Within DFT-r2SCAN, RbCa3Nb4O13 (space group Pmc21) (spin-unpolarized) is found to have a volume of 13.8 Å³ per atom.
KBeAs (space group P4/nmm) was studied in r²SCAN+rVV10, where its volume equals 20.8 Å³ per atom.
V3Ge2C2 (space group R-3m) was studied in DFT-r2SCAN, where its volume equals 11.7 Å³ per atom.
gallium vanadate (space group P42/nmc) was studied in DFT-r2SCAN, where its volume equals 11.2 Å³ per atom.
Within DFT-r2SCAN, Zr4N2H (space group C2/m) is found to have a volume of 14.0 Å³ per atom.
Ca9Sc2O12 (space group C2/m) was studied in DFT-HSE06, where its volume equals 13.7 Å³ per atom.
AuAl (space group P21/c) was studied in DFT-r2SCAN, where its volume equals 17.5 Å³ per atom.
ordered Sb2Se0.75S2.25 (space group P-1) was studied in HSE06+D3, where its volume equals 23.6 Å³ per atom.
Pt5Au3Zn4 (space group P2/m) was studied in DFT (LDA), where its volume equals 14.5 Å³ per atom.
Within DFT-HSE06, AgGeBr3·H2O (space group Cc) is found to have a volume of 30.6 Å³ per atom.
Nd32RhBi15Sb16 (space group Pm-3m) was studied in DFT-r2SCAN, where its volume equals 33.3 Å³ per atom.
Within DFT-r2SCAN, TiMnSi (space group Pnma) is found to have a volume of 14.2 Å³ per atom.
Cu3TiNb3O11 (space group R-3c) was studied in r²SCAN+U, where its volume equals 11.4 Å³ per atom.
ReAs2 (space group P63/mmc) was studied in DFT-r2SCAN, where its volume equals 17.7 Å³ per atom.
Ba4Mn4MoO3(PO4)(P2O7)3 (space group P1) was studied in r²SCAN+U, where its volume equals 13.5 Å³ per atom.
V16Mo16O87Se (space group R3m) was studied in r²SCAN+rVV10, where its volume equals 14.0 Å³ per atom.
Co24Pt5 (space group I-43m) was studied in DFT-r2SCAN, where its volume equals 11.6 Å³ per atom.
CaHf(BO3)2 (space group R-3) was studied in DFT-r2SCAN, where its volume equals 11.2 Å³ per atom.
Mg7V8O15 (space group Immm) was studied in DFT-r2SCAN, where its volume equals 9.6 Å³ per atom.
BaLaAu2Zn (space group Pmmn) was studied in DFT-r2SCAN, where its volume equals 27.1 Å³ per atom.
Within DFT-r2SCAN, GaSnI4 (space group C2/m) is found to have a volume of 43.5 Å³ per atom.
Within r²SCAN+rVV10, LiAl5As4S2 (space group Pmc21) is found to have a volume of 21.8 Å³ per atom.
Within DFT-r2SCAN, CaCoO2 (space group R-3m) is found to have a volume of 11.3 Å³ per atom.
Within DFT-PBEsol, ThTaC2 (space group Pnma) is found to have a volume of 14.6 Å³ per atom.
Within DFT-r2SCAN, TlTaO3 (space group R3m) is found to have a volume of 13.4 Å³ per atom.
Within DFT-r2SCAN, Ti4Sb2O (space group I4/mmm) is found to have a volume of 17.3 Å³ per atom.
TaMo2O8 (space group Cm) was studied in r²SCAN+U+rVV10, where its volume equals 14.3 Å³ per atom.
In experiments on SiO2 (P3121), the volume is 12.56 Å³/atom (diffraction). SiO2 (space group I-42d) was studied in DFT-r2SCAN, where its volume equals 14.9 Å³ per atom.
Within DFT-HSE06, Y11W12SiO48 (space group P1) is found to have a volume of 13.0 Å³ per atom.
LuGaO3 (space group P63cm) was studied in DFT-r2SCAN, where its volume equals 11.9 Å³ per atom.
Co2PdPt2 (space group Cmmm) was studied in DFT-r2SCAN, where its volume equals 13.7 Å³ per atom.
Ta2RuAu (space group P4/nmm) was studied in DFT-PBEsol, where its volume equals 16.4 Å³ per atom.